When WRuAg2 (space group Cmcm) is calculated with DFT-PBEsol, the formation energy from the elements is 0.49 eV/atom.
When Mo2Co2PtNi (space group P4/mmm) is calculated with PET-OMat-S (machine-learned potential) (remark: without LO-TO splitting), the top zone-centre optical mode is 248 1/cm.
When bismuth vanadate (space group I4<sub>1</sub>/a) (in the InVO<sub>4</sub> lattice) is calculated with CAM-B3LYP, the theoretical lowest direct band-gap energy E<sub>dir</sub> is 5.804 eV.
When Au<sub>2</sub>Pt (space group C2/m) is calculated with DFT-HSE06, the volume is 16.7 Å3/atom.
We ran DFT-HSE06 on AgGaCl3Br (space group P1) (-2% uniaxial strain along [100]) and found that its theoretical bandgap is 4.65 eV.
When Zr2VSe3Te3 (space group P3m1) is calculated with PBEsol+DMFT, the theoretical bandgap is 0.00 eV.
When Ta (space group Im-3m) (+4.5% shear strain between [110] and [001]) is calculated with DFT-r2SCAN, the mean density of states in a window of roughly ±0.2 eV centred on E<sub>F</sub> is 1.307 states/eV per atom, the Fermi velocity averaged over the Fermi surface is 5.991 10⁵ m/s, the ħω_p (directional average) is 8.852 eV, the bulk resistivity × MFP, directional mean is 4.306 10⁻¹⁶ Ω m² and the tangential stress is 3.416 GPa. Measurements on unstrained Ta (Im-3m) find a plasma energy of 7.2 eV (295 K, Drude fit).
We ran BLYP on GaLa<sub>3</sub>Zn<sub>2</sub> (space group P4/mmm) and found that its formation energy from the elements is -0.38 eV/atom.
We ran BEEF-vdW on Fe<sub>2</sub>MnPt (space group R-3m) (in the MnFe<sub>2</sub>Ni lattice) and found that its theoretical bandgap is 0.00 eV.
We ran HSE12s on Au<sub>3</sub>HgMg<sub>2</sub>Y<sub>2</sub> (space group I4mm) and found that its mean density of states in a window of roughly ±0.2 eV centred on E<sub>F</sub> is 0.391 states/eV per atom.
When C<sub>4</sub>Si<sub>2</sub>TaW (space group P3m1) is calculated with DFT (LDA), the theoretical bandgap is 0.00 eV.
We ran DFT-PBEsol on magnesium tungstate (space group Cmcm) and found that its B<sub>0</sub> is 62 GPa. Experiment gives MgWO4 (wolframite, P2/c) a bulk modulus of 160 GPa (powder, high-pressure x-ray diffraction).
When NaO<sub>2</sub>Tb (space group I4<sub>1</sub>/amd) ((001) in-plane biaxial strain of -0.5%) is calculated with DFT-PBEsol, the net spin moment is 1.50 μ_B/atom.
When Al5AsSb4 (space group Imm2) (at 0.5 GPa) is calculated with DFT-HSE06, the theoretical bandgap is 1.57 eV.
When indium vanadate-I is calculated with DFT-r2SCAN, the formation energy from the elements is -2.26 eV/atom.
We ran DFT-r2SCAN on ZnSe (space group P3m1) (on the lattice of ZnS) (remark: without LO-TO splitting) and found that its top zone-centre optical mode is 294 1/cm. Measurements on unstrained ZnSe (zinc blende, F-43m) find a highest zone-centre phonon of 205 cm⁻¹ (powder, 300 K, Raman scattering).
We ran PET-OMat-S (machine-learned potential) on As<sub>2</sub>Pd<sub>2</sub>Sr (space group I4/mmm) and found that its volume is 20.4 Å3/atom.
We ran DFT-PBEsol on BeMgS<sub>4</sub>Zn<sub>2</sub> (space group P-42m) ((100) in-plane biaxial strain of -1.5%) and found that its frequency of the lowest Γ-point optical mode (negative values denote imaginary frequencies) is 89.04 1/cm, its average high-frequency dielectric constant is 5.444 and its polarization-averaged long-wavelength refractive index is 2.333.
We ran DFT-HSE06 on Ni2In-type calcium fluoride and found that its theoretical bandgap is 8.32 eV. In experiments on CaF2 (Fm-3m), the band gap is 12.0 eV (298 K).
When GaInSTe<sub>2</sub> (space group Cc) ((001) in-plane biaxial strain of -0.5%) is calculated with DFT (LDA), the theoretical bandgap is 1.02 eV.
When BiBrCa<sub>4</sub>ClP (space group P2/m) is calculated with DFT (LDA), the m<sub>h</sub>* (harmonic average over directions) is 0.318 mₑ and the highest Γ-point phonon frequency of the simulation cell is 259.7 1/cm.
We ran DFT-PBEsol on TiW (space group P4/nmm) (remark: without LO-TO splitting) and found that its top zone-centre optical mode is 275 1/cm.
We ran DFT-r2SCAN on AgBr<sub>3</sub> (space group R-3m) (remark: without LO-TO splitting) and found that its top zone-centre optical mode is 177 1/cm.
When K4SiGeSb4 (space group I222) is calculated with DFT-PBEsol, the volume is 35.7 Å3/atom.
When FeIn<sub>2</sub>Zr<sub>6</sub> (space group P-62m) is calculated with DFT-PBEsol, the volume is 20.7 Å3/atom.
We ran HISS on Pd<sub>2</sub>ZnZr (space group I4/mmm) and found that its theoretical bandgap is 0.00 eV.
We ran DFT-r2SCAN on AuKNa<sub>2</sub>Se<sub>2</sub> (space group Pnnm) and found that its formation energy from the elements is -1.03 eV/atom.
We ran DFT-r2SCAN on Ag<sub>4</sub>S<sub>5</sub>Se<sub>3</sub>Si<sub>2</sub>Zn<sub>2</sub> (space group P1) (+4.5% [100] uniaxial strain, lateral dimensions fixed) and found that its ⟨d<sub>NN</sub>⟩ is 2.318 angstrom, its shortest Ag–neighbor distance in the first coordination shell is 2.567 angstrom and its longest Ag bond length in the first coordination shell is 2.802 angstrom.
When vanadium pentoxide (space group P-1) is calculated with PBEsol+DMFT, the theoretical bandgap is 2.47 eV. As measured, V2O5 (Pmmn) has a band gap of 2.3 eV.
We ran PET-OMAD-S (machine-learned potential) on Ge<sub>2</sub>Si<sub>2</sub>Sn (space group R3m) and found that its formation energy from the elements is 0.09 eV/atom.
When CdPbS<sub>3</sub>Sn (space group P3m1) is calculated with MACE-MPA-0 (machine-learned potential), the elastic stiffness constant C<sub>44</sub> is 26.40 GPa, the VRH Poisson's ratio is 0.346, the polycrystalline longitudinal sound velocity is 3.665 km/s, the transverse wave speed c<sub>T</sub> in a polycrystalline solid is 1.778 km/s and the θ<sub>D</sub> from elastic constants is 205.7 K.
When AuLa<sub>2</sub>Si (space group Pmmm) is calculated with DFT-PBEsol (remark: without LO-TO splitting), the top zone-centre optical mode is 224 1/cm.